At the PBEsol level, CaMg2Bi2 (space group P-3m1) (at 1 GPa) shows a volume of 28.8 Å³ per atom. Experimentally, CaMg2Bi2 (P-3m1) at ambient pressure has a volume of 29.76 Å³/atom (diffraction).

According to r2SCAN, the Ni-Cu compound Ni5Cu (space group P4/mmm) has a volume of 10.7 Å³ per atom.

According to r2SCAN, AlBAs2 (space group P-4m2) ((001) biaxial strain, ε = -1.5%) has a volume of 17.7 Å³ per atom.

According to r2SCAN+SOC, W3N (tungsten nitride) (space group P6_322) has a volume of 13.2 Å³ per atom.